Ge$_{7}$Si in Pmn2$_{1}$, neutral $\mathrm{Si_{Ge}}$ center (site 5 of 7), supercell size: 32 atoms by HSE06 → computed maximum bandgap in the neighbourhood of the Fermi energy 0.595 eV, computed gap between the highest occupied and lowest unoccupied levels 0.595 eV
Tl3Br2I in P-6m2 by HSE06@PBE → computed maximum bandgap in the neighbourhood of the Fermi energy 2.186 eV, computed gap between the highest occupied and lowest unoccupied levels 2.186 eV
cubic AlP, neutral $\mathrm{Al_{i}}$ center, supercell size: 32 atoms by HSE03 → computed maximum bandgap in the neighbourhood of the Fermi energy 1.859 eV, computed gap between the highest occupied and lowest unoccupied levels 0.000 eV [experimental value: undoped AlP (F-43m): band gap = 2.45 eV (300 K, indirect)]
NbO$_{5}$Ta in Pmm2, neutral $\mathrm{Nb_{Ta}}$ center (5-fold site), supercell size: 28 atoms by LDA → computed maximum bandgap in the neighbourhood of the Fermi energy 1.515 eV, computed gap between the highest occupied and lowest unoccupied levels 1.515 eV
MgCdSn2O6 in Cm, neutral Sn vacancy (site 2 of 2), 30-atom cell by HSE06+D3(BJ) (remark: doubtful) → computed maximum bandgap in the neighbourhood of the Fermi energy 0.784 eV
Mg4ZnO5 in R-3m, Ga substituting for Zn, 1 in 4 by PBE → computed maximum bandgap in the neighbourhood of the Fermi energy 2.788 eV, computed gap between the highest occupied and lowest unoccupied levels 0.000 eV
MoS$_{8}$W$_{3}$ in Pmm2, neutral $\mathrm{V_{S}}$ center (site 3 of 4), supercell size: 24 atoms by PBE+D3(BJ) → computed maximum bandgap in the neighbourhood of the Fermi energy 0.440 eV, computed gap between the highest occupied and lowest unoccupied levels 0.440 eV [experimental value: Mo0.25W0.75S2 (alloy, P63/mmc): optical gap = 1.9 eV (1 layer, reflectance contrast at room temperature)]
GeO$_{2}$Sn in P4/nmm by LDA → computed maximum bandgap in the neighbourhood of the Fermi energy 1.009 eV, computed gap between the highest occupied and lowest unoccupied levels 1.009 eV
LiMnNbO4 in P4322, F substituting for O (site 1 of 2), 1 in 16 by HSE06 → computed maximum bandgap in the neighbourhood of the Fermi energy 2.188 eV, computed gap between the highest occupied and lowest unoccupied levels 1.052 eV, M$_{tot}$ per cell 19 Bohr magnetons, maximum atom-resolved spin moment 4.545 Bohr magnetons
Cl$_{6}$LuY, $\mathrm{S_{Cl}}$ center in a sheet, on 1 of 24 sublattice sites by RPBE → computed maximum bandgap in the neighbourhood of the Fermi energy 3.344 eV, computed gap between the highest occupied and lowest unoccupied levels 0.937 eV
BP in I-4m2, under +1.5% of biaxial strain in the (001) plane by GFN1-xTB (tight binding) → computed maximum bandgap in the neighbourhood of the Fermi energy 1.933 eV, computed gap between the highest occupied and lowest unoccupied levels 1.933 eV [experimental value: unstrained BP (F-43m): band gap = 2.0 eV (300 K)]
SSeSn in Cm by HSE06 (remark: doubtful) → computed maximum bandgap in the neighbourhood of the Fermi energy 1.654 eV, computed gap between the highest occupied and lowest unoccupied levels 1.654 eV [experimental value: SSeSn (alloy, P-3m1): band gap = 1.59 eV (nanostructure, diffuse reflectance)]
SSe$_{3}$W$_{2}$ in P3m1, neutral $\mathrm{Se_{S}}$ center, supercell size: 24 atoms by LDA → computed maximum bandgap in the neighbourhood of the Fermi energy 0.807 eV, computed gap between the highest occupied and lowest unoccupied levels 0.807 eV
Cs$_{2}$F$_{6}$Si in Fm$\bar{3}$m, $\mathrm{Sb_{Si}}$ center, on 1 of 4 sublattice sites by HSE06@PBE → computed maximum bandgap in the neighbourhood of the Fermi energy 4.512 eV, computed gap between the highest occupied and lowest unoccupied levels 1.542 eV, M$_{tot}$ per cell 1 Bohr magnetons, maximum atom-resolved spin moment 0.269 Bohr magnetons
Ga$_{2}$S$_{2}$Te in I4$_{1}$md, neutral $\mathrm{V_{Te}}$ center, supercell size: 30 atoms by HSE06@PBE → computed maximum bandgap in the neighbourhood of the Fermi energy 2.648 eV, computed gap between the highest occupied and lowest unoccupied levels 2.648 eV
Ge$_{5}$Si$_{6}$Sn in P3m1 by PBEsol0 → computed maximum bandgap in the neighbourhood of the Fermi energy 1.406 eV, computed gap between the highest occupied and lowest unoccupied levels 1.406 eV
vacancy-ordered double perovskite Rb2SnCl6 in Fm-3m by HSE06@PBE → computed maximum bandgap in the neighbourhood of the Fermi energy 3.847 eV, computed gap between the highest occupied and lowest unoccupied levels 3.847 eV [experimental value: optical gap = 4.42 eV (powder, diffuse reflectance)]
Ge3Si3N8 in P-6, neutral N vacancy (next to 3 Ge), 28-atom cell by r2SCAN0 → computed maximum bandgap in the neighbourhood of the Fermi energy 2.324 eV, computed gap between the highest occupied and lowest unoccupied levels 0.000 eV, M$_{tot}$ per cell 1 Bohr magnetons, maximum atom-resolved spin moment 0.145 Bohr magnetons
Hg4TiGeSe8 in C2 by HSE03 → computed maximum bandgap in the neighbourhood of the Fermi energy 1.347 eV, computed gap between the highest occupied and lowest unoccupied levels 1.347 eV
spinel CoCr$_{2}$O$_{4}$ in Fd$\bar{3}$m by HSE06 → computed maximum bandgap in the neighbourhood of the Fermi energy 4.090 eV, computed gap between the highest occupied and lowest unoccupied levels 4.090 eV, maximum atom-resolved spin moment 2.946 Bohr magnetons [experimental value: band gap = 2.5 eV (single crystal, 10 K, optical conductivity onset from reflectivity)]
LaO$_{4}$Ta in C2/c, neutral $\mathrm{Li_{i}}$ center, supercell size: 24 atoms by LDA → computed maximum bandgap in the neighbourhood of the Fermi energy 3.761 eV, computed gap between the highest occupied and lowest unoccupied levels 0.000 eV
Ga2AlP3 in P3m1 by PBE+D3 → computed maximum bandgap in the neighbourhood of the Fermi energy 1.651 eV, computed gap between the highest occupied and lowest unoccupied levels 1.651 eV
MgSe$_{2}$Zn in R3m, neutral $\mathrm{Zn_{i}}$ center, supercell size: 28 atoms by HSE06@PBE → computed maximum bandgap in the neighbourhood of the Fermi energy 1.586 eV, computed gap between the highest occupied and lowest unoccupied levels 1.285 eV
ScInN2 in R-3m, neutral N vacancy, 28-atom cell by PBE → computed maximum bandgap in the neighbourhood of the Fermi energy 1.533 eV, computed gap between the highest occupied and lowest unoccupied levels 0.000 eV